DFT-LDA predicts that CsScS2 (space group P63/mmc) has a volume of 24.0 Å^3/atom.
DFT-LDA gives hexagonal Cu3Sn (space group P63/mmc, #194) a volume of 13.5 Å^3/atom. Experimentally, Cu3Sn (Cmcm) has a volume of 14.29 Å³/atom (293 K, diffraction).
r2SCAN-L gives RuVCoGa (space group F-43m) a volume of 12.8 Å^3/atom.
PET-OMat-S (machine-learned potential) gives hexagonal MoN (molybdenum mononitride) (space group P63/mmc, #194) (+1.6% uniaxial strain along [1-100]) a volume of 10.2 Å^3/atom. In the lab, unstrained MoN (P63mc) shows a volume of 10.01 Å³/atom (diffraction).
MACE-MPA-0 (machine-learned potential) gives Y4Hf2As5P (space group Cm) (+1.2% uniaxial strain along [010]) a volume of 22.6 Å^3/atom.
rev-vdW-DF2 gives cubic NS2 (space group Im-3, #204) a volume of 20.2 Å^3/atom.
GGA-PBEsol gives orthorhombic Cu3PSe4 (copper selenophosphate) (space group Pmn21, #31) (+2% uniaxial strain along [100]) a volume of 20.2 Å^3/atom. Experiment gives unstrained Cu3PSe4 (Pmn21) a volume of 20.39 Å³/atom (diffraction).
GGA-PBEsol predicts that hexagonal TaFeAs (space group P-62m, #189) has a volume of 13.6 Å^3/atom.